Calculated properties

orthorhombic LiC (Immm), +2% biaxial strain in the (001) plane by HSE06@PBE => calculated E_gap 4.77 eV
face-centered cubic palladium by PBEsol+SOC => D(E) averaged from about 0.2 eV below to about 0.2 eV above EF 2.171 states/eV per atom, average vF 2.747 10⁵ m/s
orthorhombic AgW₆ (Fmmm) by GGA-PBEsol => D(E) averaged from about 0.2 eV below to about 0.2 eV above EF 0.517 states/eV per atom
GeSiN2O (P21), +0.75% biaxial strain in the (100) plane by r2SCAN meta-GGA => volume 13.0 A^3/atom
trigonal NbTa₂C₃ (P3) by GGA-PBEsol => D(E) averaged from about 0.4 eV below to about 0.4 eV above EF 0.523 states/eV per atom
ordered Hf₀.₅Zr₀.₅Se₀.₅S₀.₅Te, two-dimensional structure by r2SCAN meta-GGA => WF 5.03 eV
SiSn (Pm-3m) by r2SCAN meta-GGA => ΔHf 0.69 eV per atom
cubic SnTiPb₂O₆ (Fm3̄m), +3% uniaxial strain along [001] by CHGNet 0.3.0 (machine-learned potential) => E_strained − E_unstrained 5.841 meV per atom, σ (uniaxial, tension positive) 4.767 GPa
K3TaNb2O9 (Cm), +2% biaxial strain in the (100) plane by GGA-PBEsol => E_strained − E_unstrained 7.608 meV per atom, mean biaxial stress (tension positive) 4.841 GPa
hexagonal CuBa₂Se₃ (P6̄), at 1.5 GPa by PET-MAD-S 1.6 (machine-learned potential) => volume 36.6 A^3/atom
rock-salt magnesium sulfide, -1% biaxial strain in the (001) plane by DFT-LDA => volume 16.7 A^3/atom; vs experiment: unstrained MgS (Fm-3m): volume 17.61 Å³/atom (diffraction)
orthorhombic sodium hydroxide (Pbcm), +1.5% biaxial strain in the (010) plane, other dimensions held by GGA-PBEsol (remark: doubtful) => hole effective mass (harmonic mean over directions) 1.358 m0
Pt3Cd3Sn2 (Pm), +1% uniaxial strain along [001] by GGA-PBEsol => unit-cell parameter a 5.710 Å, cell length b 4.274 Å, lattice parameter c 6.315 Å, theoretical density 12.51 g cm⁻³, mean NN distance 2.709 Å, smallest first-neighbour distance of tin 2.635 Å
hexagonal SnIn₂MgO₆ (P6̄m2) by GGA-PBEsol => theoretical density 6.141 g cm⁻³, mean NN distance 2.032 Å, unit-cell parameter a 3.533 Å, lattice parameter c 11.72 Å, ⟨d⟩ from the Mg site to its 3 NNs 2.031 Å
cubic FeCa₂TeO₆ (Fm3̄m), on the lattice of Sr2FeTeO6 by GGA-PBEsol => maximum local spin moment 3.644 μB
rhombohedral FeNi₃ (R3̄m) by LAK => calculated E_gap 0.00 eV
orthorhombic Pd₃Rb₂Se₄ (Fddd), +1% uniaxial strain along [010] by r2SCAN meta-GGA => volume 27.5 A^3/atom
molybdenum diselenide, two-dimensional structure, +1.5% biaxial strain in its plane by MS2 => EA 4.18 eV
orthorhombic Al₂W (Cmmm) by r2SCAN meta-GGA => volume 15.0 A^3/atom
LaAgTa2O7 (I-4m2) by GGA-PBE => volume 15.2 A^3/atom
orthorhombic platinum silicide (Pmmn), on the lattice of NiSi by r2SCAN meta-GGA => mean NN distance 2.262 Å, ⟨d⟩ from the Pt site to its 6 NNs 2.351 Å
trigonal AlGa₂Sb₃ (P3m1) by GGA-PBE (remark: without LO-TO splitting) => highest optical phonon frequency at Γ 308 cm⁻¹
monoclinic PtZrSe₄ (P2/m), -1.5% uniaxial strain along [100] by PBE0 => calculated smallest valence-to-conduction band gap at the same k-point 1.454 eV
InSn3 (Fm-3m), +0.8% uniaxial strain along [111] by MACE-MPA-0 (machine-learned potential) => volume 27.5 A^3/atom
orthorhombic tin monoxide (Pmn2₁) by HSE06 hybrid DFT => calculated E_gap 2.15 eV; vs experiment: SnO (P4/nmm): band gap 0.7 eV (indirect, optical absorption)
trigonal MoNbS₂Se₂ (P3m1) by GFN1-xTB (tight binding) => volume 17.6 A^3/atom
SnBi4Te7 (P-3m1), +1.2% biaxial strain in the (0001) plane by rev-vdW-DF2 (remark: doubtful: the gap is so narrow that the bands may be inverted) => hole effective mass (harmonic mean over directions) 0.078 m0
orthorhombic ordered W₀.₂₅Mo₀.₇₅S₁.₅Se₀.₅ (Pmm2) by r²SCAN+D3(BJ) => ΔHf -0.96 eV per atom
hexagonal GaScO₃ (P6₃/mmc) by GGA-PBEsol => hole effective mass (harmonic mean over directions) 1.070 m0
hexagonal zirconium disulfide (P6₃mc) by PBE+D3(BJ) => elastic stiffness constant C33 41.82 GPa, elastic stiffness constant C44 7.85 GPa
tungsten disulfide, two-dimensional structure by DFT-LDA => EA 3.95 eV
Ni3Cu3Sn2 (R3m), at 1.5 GPa by GGA-PBEsol => volume 13.0 A^3/atom